Simulation summary

| Formula | Symmetry | Case | Functional | Volume [Å³/atom] | expt. |
|---|---|---|---|---|---|
| tetragonal ZnO | P42/mnm, #136 | - | DFT (PBEsol) | 12.3 | ZnO (P63mc): volume = 11.80 Å³/atom (diffraction) |
| cubic ScZrRhCu | F-43m, #216 | at a pressure of 12 GPa | DFT (PBEsol) | 15.6 | - |
| monoclinic Mg3O2Se | Cc, #9 | - | r2SCAN meta-GGA | 15.4 | - |
| monoclinic AgBiO2 | C2/m, #12 | - | HSE06 hybrid DFT | 19.1 | - |
| orthorhombic HfTiNi6 | Cmmm, #65 | - | HSE06 hybrid DFT | 12.1 | - |
| tetragonal NaCuC2 | P4/mmm, #123 | uniaxial strain ∥ [100]: -1% | rev-vdW-DF2 | 17.0 | - |
| rhombohedral Ga3AlBP5 | R3m, #160 | uniaxial strain ∥ [11-20]: -0.75% | DFT (PBEsol) | 18.4 | - |
| tetragonal Ti3WPt2 | P4/mmm, #123 | - | r2SCAN meta-GGA | 15.7 | - |